Computed values

We ran HSE06+D3 on Ag₂CdSiSe₃S (Cm) and found that its calculated band gap is 1.60 eV. We ran r²SCAN+U on Fe₇Tc(AsO₄)₈ (Pm) and found that its density is 4.43 g/cm³ and its energy above competing phases is 43 meV/atom. We ran r²SCAN on SrCaO₂ (Pnma) and found that its magnetic moment is 0.00 μB per atom. When LiCrTiO₄ (P4₃22) is calculated with r²SCAN, the density is 3.97 g/cm³, the energy above competing phases is -12 meV/atom and the cohesive energy is 5.84 eV/atom. When CsYS₄(111) (P4/nbm) is calculated with r²SCAN+rVV10, the surface energy is 0.55 J/m². When Rh5Pt4 (I4/mmm) is calculated with r²SCAN, the elongation of the equilibrium shape is 1.01, the flatness of the equilibrium shape is 1, the share of the equilibrium shape on its main form of face is 55 %, the mean surface energy of the equilibrium shape is 2.12 J/m², the formation energy of a 5 nm particle is 0.220 eV per atom and the sphericity of the equilibrium shape is 0.94. We ran r²SCAN on La₇Rh₃ (P6₃mc) and found that its volume is 29.4 Å³ per atom. We ran r²SCAN on AuSi7O16 (C2) and found that its volume is 14.6 Å³ per atom. When a dilute Pd impurity in Ti₃GaC₂ MAX phase is calculated with r²SCAN, the heat of solution of Pd is -0.26 eV, the heat of solution of Pd at saturation is 0.55 eV and the change of volume by one atom of Pd is 0.4 Å³. We ran r²SCAN on BaCu₂SnSe₄ (Ama2) and found that its calculated band gap is 0.76 eV. Measurements on it find a band gap of 1.72 eV (powder). When ErRhGe (Pnma) is calculated with r²SCAN, the volume is 18.2 Å³ per atom. When Ag₂SnTe₂S (Cc) is calculated with r²SCAN, the magnetic moment is 0.00 μB per atom. When Fe₅Ir(100) (Cmmm) is calculated with r²SCAN, the work function is 4.87 eV. We ran r²SCAN on Gd₃Ni₆Al₂ (Im-3m) and found that its bulk modulus is 105 GPa. When Ti₂NbC₂ (C2/c) is calculated with PBEsol, the volume is 12.2 Å³ per atom. We ran r²SCAN on AgZn₂AlO₄ (Pmn2₁) and found that its magnetic moment is 0.00 μB per atom. We ran r²SCAN+rVV10 on Sc₂Nb₃Ge₃ (Amm2) and found that its bulk modulus is 143 GPa. We ran r²SCAN on OsMo₁₇N₃₆(010) (Cm) and found that its surface energy is 2.76 J/m². We ran r²SCAN on CaIn₂O₄ (Pnma) and found that its bulk modulus is 150 GPa. When Tm₂TeS₂ (Immm) (start: r²SCAN) is calculated with G0W0 from r²SCAN (remark: 4f levels left out), the least direct gap by G0W0 from r2SCAN is 3.43 eV and the excess of the least direct gap over the band gap by G0W0 from r2SCAN is 0.37 eV. When CrCoPt₂(212) (P4/mmm) is calculated with r²SCAN, the work function is 4.64 eV. We ran LDA on La₄B₆O₁₅ (C2/c) and found that its magnetic moment is 0.00 μB per atom. When Mg₂GaPN₄ (Pmn2₁) is calculated with r²SCANh, the calculated band gap is 3.97 eV. We ran r²SCAN on LiCu₂SbS₄(001) (I-42m) (remark: may be polar) and found that its surface energy is 0.75 J/m².